DFT results

formula & space group & case & theory & remark & result & lab value \\
\hline
TiPtSe4 & #10 & - & rev-vdW-DF2 & - & density of states N(E) averaged over approximately E_F ± 0.2 eV 0.258 states/eV per atom & - \\
Cu2PbGeS4 & #82 & +2.4% (001) biaxial strain & WC & doubtful & average electron effective mass 0.40 m0 & - \\
MoP & #225 & - & DFT-PBEsol & - & cell volume per atom 14.7 Å3/atom & MoP (P-6m2): volume 14.35 Å³/atom (diffraction) \\
YIn2AlO6 & R3 & +0.8% uniaxial strain along [0001] & DFT (r2SCAN) & - & ⟨ε_⊥⟩ -0.195 % & - \\